DFT results

At the MACE-MPA-0 (machine-learned potential) level, Ni₄NbTi [F4̄3m] shows a softest optical mode frequency at q = 0 (negative if unstable) of 56.77 1/cm.
At the EAM (force field) level, fluorite-type Al2Cu [Fm-3m] (+1% biaxial strain in the (111) plane) shows a strain energy of 2.709 meV/atom and a direction-averaged in-plane stress σ_ip (positive for tension) of 2.871 GPa.
According to PBEsol, Ga₂AlPAs₂ [Imm2] (remark: without LO-TO splitting) has a highest phonon wavenumber at q = 0 (without LO–TO splitting) of 417 1/cm.
At the PBE level, ordered Sc₀.₅Al₀.₅N [R3̄m] shows a formation energy of -1.48 eV/atom.
At the LDA level, Hg3Zn5Te8 [P3m1] (remark: doubtful: it includes the strain energy of another functional's geometry) shows a formation energy of -0.24 eV/atom.
At the PBE+U level, Na3BiMn2O6 [Fddd] shows an a of 6.641 Å, a b lattice parameter of 9.339 Å and a cell length c of 19.57 Å.
At the r2SCAN level, CdS [I-4m2] (on the lattice of MnS) shows a harmonic mean of the directional hole effective masses of 0.350 m_0 and a highest Γ-point phonon frequency of the simulation cell of 363.0 1/cm. In experiments on unstrained CdS (phase not stated), the hole mass is 0.8 m_e (weighted average).
At the PBE level, Ga₂BiLaO₆ [P4/mmm] (under an applied pressure of 10 GPa) shows a relative volume variation of -4.975 %.
At the MACE-MPA-0 (machine-learned potential) level, SrHfO3 [Cmcm] (-1% uniaxial strain along [100]) shows a volume per atom of 13.8 A^3/atom.
At the r2SCAN level, tellurium [P3₁21] shows a Voigt–Reuss–Hill shear modulus of 11.36 GPa, a Hill-averaged Young's modulus of 27.69 GPa, a C11 of 20.84 GPa, a C12 of 5.42 GPa and a C13 of 16.84 GPa. As measured, it has a shear modulus of 16.7 GPa (A8), a Young's modulus of 41.2 GPa (291 K), a C11 of 32.57 GPa (trigonal, single crystal, 298 K), a C12 of 9 GPa (single crystal, 293 K, ultrasonic) and a C13 of 24.9 GPa (trigonal, single crystal, constant electric field).
According to r2SCAN, Hf₂SrBaO₆ [Imm2] (remark: doubtful) has a harmonic mean of the directional hole effective masses of 2.158 m_0.
At the PBEsol level, ordered Cd₀.₇₅Zn₀.₂₅Se [P2₁] (+1.5% strain along [001], no Poisson relaxation) shows a CBM effective mass of 0.06 m_0.
According to PBE, Ni₄CaO₈ [R3̄m] (biaxially strained by -1.2% in the (0001) plane) has a magnetic moment per atom of 0.14 μB per atom.
According to MACE-MPA-0 (machine-learned potential), Ni₃Ru₃MoTi [P4mm] has a formation energy of -0.18 eV/atom.
According to PBEsol, TiBiAl2O6 [R3] (+3% shear strain between [11-20] and [1-100]) has a magnetic moment per atom of 0.10 μB per atom.
According to LDA, potassium fluoride [Fm3̄m] has a Voigt–Reuss–Hill shear modulus of 21.38 GPa, a Hill-averaged Young's modulus of 55.37 GPa, a C11 of 99.73 GPa, a C12 of 17.58 GPa, a C44 of 13.37 GPa and a VRH Poisson's ratio of 0.295. Experimentally, it has a shear modulus of 16 GPa, a Young's modulus of 41 GPa, a C11 of 65 GPa (rocksalt), a C12 of 15 GPa (rocksalt), a C44 of 12.32 GPa (single crystal, 300 K) and a Poisson's ratio of 0.275 (isotropic average of measured elastic constants).
At the PBE level, tin(IV) oxide [Fd3̄m] shows a volume per atom of 29.5 A^3/atom. Experimentally, SnO2 (P42/mnm) has a volume of 11.91 Å³/atom (diffraction).
At the r2SCAN+rVV10 level, WHfN [Cm] (strained +3.38% in shear between [100] and [001]) shows a D(E) averaged from about 0.2 eV below to about 0.2 eV above E_F of 0.315 states/eV per atom.
At the PBEsol level, MgCrPBr [Pmm2] shows a volume per atom of 24.3 A^3/atom.
According to LDA, palladium has a bulk modulus K of 235 GPa. As measured, it has a bulk modulus of 193 GPa (compressibility).
At the r2SCAN+rVV10 level, molybdic anhydride [Cmcm] shows a computed VBM–CBM gap of 0.33 eV. In the lab, MoO3 (α, orthorhombic, Pnma) shows an optical gap of 3.1 eV (powder, 298 K, approximate, UV-Vis diffuse reflectance).
According to PBEsol, ordered Sn₀.₂₅Ge₀.₇₅ [P3m1] (biaxially strained by +1.6% in the (0001) plane) has a volume per atom of 26.4 A^3/atom.
At the PBEsol level, Co₄CaO₈ [R3̄m] (remark: doubtful: the average over energy may be far from the value at the Fermi level itself, and can even change the other way) shows a spin polarisation near the Fermi level of -61.57 %.
According to MACE-MPA-0 (machine-learned potential), Ni₅Co₅HfCa [Cmm2] has a volume per atom of 13.4 A^3/atom.
According to PBEsol, titanium(III) phosphide [Fm3̄m] (initial structure: rock salt) has a D(E) averaged from about 0.4 eV below to about 0.4 eV above E_F of 0.621 states/eV per atom and a relative total energy (P63/mmc phase taken as zero) of -35.59 meV/atom.
At the PBE level, Ni2PI [Cm] shows a D(E) averaged from about 0.2 eV below to about 0.2 eV above E_F of 0.666 states/eV per atom.
At the HSE06@PBE level, Cd₆S₃Se₂Te [Cm] (+1% strain along [100], no Poisson relaxation) shows a computed direct gap E_g,dir of 1.171 eV.
According to PBEsol, TaSbSe₅ [P2/m] has a volume per atom of 27.3 A^3/atom.
According to PBEsol, ordered Sn₀.₂Si₀.₃Ge₀.₅ [R3m] (strained +4.5% in shear between [010] and [001]) has a computed VBM–CBM gap of 0.00 eV.
According to MACE-MPA-0 (machine-learned potential), Ta₂PbLi₂O₇ [I4/mmm] has a volume per atom of 12.5 A^3/atom.
According to PBE, SnGaIn₁₀ [C2] (biaxially strained by +2.4% in the (001) plane) has a longest Ga bond length in the first coordination shell of 3.568 Å and an out-of-plane strain normal to (001) of -4.139 %.
At the PBE+D3(BJ) level, TaZrHf₂Se₈ [P2/m] (uniaxial strain ∥ [010]: -0.5%) shows a volume per atom of 23.2 A^3/atom.